Computed values

PBEsol+U predicts that MnOZr₃ (Pm3̄m) has a magnetic moment per atom of 0.75 μ_B/atom.
r2SCAN gives AlAu₂GaSe₄ (I4̄2m) a calculated density of 6.848 g/cc, an average nearest-neighbour interatomic distance of 2.473 Å, a lattice constant a of 5.641 Å, a c-axis lattice parameter of 12.29 Å and a mean bond length between the Au site and its 4 nearest neighbours of 2.601 Å.
PBEsol gives BaCl₃S₃Sr₂Tl₃ (Cm) (-2% isotropic strain within the (001) plane) an E_strain of 3.777 meV/atom and a half-trace of the in-plane stress tensor (compression negative) of -0.990 GPa.
HSEsol+SOC gives Ge₄N₈SiSn (Pm) a theoretical VBM–CBM gap of 3.56 eV.
HSE06 gives NbP₂Sc (R3̄m) (constrained to the ScZrP₂ lattice) a near-Fermi-level density of states (DOS, window half-width ≈ 0.2 eV) of 0.336 states/eV per atom and a ⟨vF⟩ of 5.370 10⁵ m/s.
PET-OMat-S (machine-learned potential) predicts that CuNiSiSr (P6̄m2) has a K0 of 70 GPa.
PBEsol predicts that AlNbRu (P6̄m2) has a near-Fermi-level density of states (DOS, window half-width ≈ 0.2 eV) of 0.887 states/eV per atom, a ⟨vF⟩ of 3.842 10⁵ m/s, a Voigt–Reuss–Hill shear modulus of 30.45 GPa, a VRH-averaged elastic modulus E of 86.97 GPa, a c11 of 310.4 GPa and a c12 of 202.2 GPa.
v2-sregTM gives Hf₂N₄VZr (P4mm) (remark: not the ground state) a theoretical VBM–CBM gap of 0.00 eV.
HSEsol predicts that hafnium monosulfide (P6₃/mmc) (remark: without LO-TO splitting) has a maximum zone-center phonon frequency (no LO-TO splitting) of 339 cm^-1.
HSE06 gives BaCa₂Sn₂Sr (Pmn2₁) a lattice constant a of 5.244 Å, a b-axis length of 8.684 Å, a c-axis lattice parameter of 9.706 Å, a calculated density of 4.077 g/cc and an average nearest-neighbour interatomic distance of 3.342 Å.
LDA predicts that AlCa₂LaN (P4/mmm) (constrained to the Ca₂LaInN lattice) has a near-Fermi-level density of states (DOS, window half-width ≈ 0.2 eV) of 0.987 states/eV per atom.
PBEsol gives BrHSTl₂ (P4mm) an orientationally averaged effective hole mass (harmonic average) of 0.291 m₀.
r2SCAN gives InS₂Tl (I4/mcm) a formation enthalpy of -0.24 eV/atom.
r2SCAN predicts that Al2PAs (P-4m2) (-2% biaxial strain in the (110) plane) has an E_strain of 7.326 meV/atom and a half-trace of the in-plane stress tensor (compression negative) of -2.764 GPa.
r2SCAN gives half-Heusler MgPtSb (remark: without LO-TO splitting) a maximum zone-center phonon frequency (no LO-TO splitting) of 239 cm^-1.
TASK predicts that IrRbS₂ (R3m) has a theoretical VBM–CBM gap of 1.96 eV.
PBEsol predicts that InAl3AsP3 (R3m) has a lowest zone-centre optic mode frequency (negative when imaginary) of 53.90 cm^-1, a Tr(κL)/3 at 300 K of 26.72 W/m-K, a phonon thermal conductivity perpendicular to the c-axis at 300 K of 32.90 W/m-K and an isotropic average of the lattice thermal conductivity tensor at 300 K in the absence of isotopic disorder of 26.76 W/m-K.
PBEsol predicts that AgMgSn (P6₃/mmc) has a formation enthalpy of -0.11 eV/atom.
HSE06 gives Al₄As₄Cd₃O₄Zn (P1) a mean atomic volume of 18.3 A^3/atom.
LAK gives Ba₂I₂MgTe₂ (I4/mmm) a theoretical VBM–CBM gap of 1.41 eV.
HSE06 gives L12 Rh₃V (uniaxially strained by -2.4% along [001]) a mean atomic volume of 13.1 A^3/atom. In experiments on unstrained Rh3V (Pm-3m), the volume is 13.55 Å³/atom (diffraction).
PBEsol predicts that ZnPb2Br5Cl (Cm) (remark: without LO-TO splitting) has a maximum zone-center phonon frequency (no LO-TO splitting) of 214 cm^-1.
HSE06 predicts that CaCd₂Te₅Zn₂ (R3m) has a calculated density of 5.002 g/cc, an average nearest-neighbour interatomic distance of 2.756 Å, a lattice constant a of 4.552 Å, a c-axis lattice parameter of 57.36 Å and a mean bond length between the Ca site and its 4 nearest neighbours of 3.008 Å.
MACE-MPA-0 (machine-learned potential) gives Ge₂O₇Ti₂ (C2/m) (remark: doubtful: it relaxed to a cell whose proportions differ from the given one's by over 8%) a mean atomic volume of 12.2 A^3/atom.
r2SCAN gives La2Ru3Pt (R-3m) (on the lattice of La2Ru3Co) a near-Fermi-level density of states (DOS, window half-width ≈ 0.2 eV) of 0.689 states/eV per atom.
GFN1-xTB (tight binding) gives ordered Ge₀.₂₅Si₀.₇₅ (P4̄m2) a mean atomic volume of 22.5 A^3/atom.
WC predicts that AlHf₂O (P6₃/mmc) has a near-Fermi-level density of states (DOS, window half-width ≈ 0.2 eV) of 0.527 states/eV per atom.
r²SCAN+D3(BJ) gives C₃W₂ (P6₃/mmc) a lowest zone-centre optic mode frequency (negative when imaginary) of -239.6 cm^-1.
r2SCAN predicts that C₄Nb₃Zr (Pm3̄m) has an electron-phonon coupling strength λ of 0.993 and an electron mean free path at 300 K of 3.346 nm.
HSE06+D3(BJ) gives ordered Hf₀.₅Ti₀.₅Se₂ (P2/m) (at 1 gigapascals) a mean atomic volume of 21.5 A^3/atom.
r2SCAN gives CaNiZnAl2 (I4mm) (on the lattice of SrNiZnAl2) (remark: without LO-TO splitting) a maximum zone-center phonon frequency (no LO-TO splitting) of 288 cm^-1.
r2SCAN gives GeNiZr₂ (P2₁/m) (remark: without LO-TO splitting) a maximum zone-center phonon frequency (no LO-TO splitting) of 239 cm^-1.